crystal	space group	functional	mean atomic volume [Å³ per atom]	lab value
Ag2HgSnSe4	I-42m	optB86b-vdW	28.3	Ag2HgSnSe4 (Pmn21): volume 27.13 Å³/atom (diffraction)
Cd2Hg2ZnTe5	R3m	Stillinger-Weber (force field)	32.6	-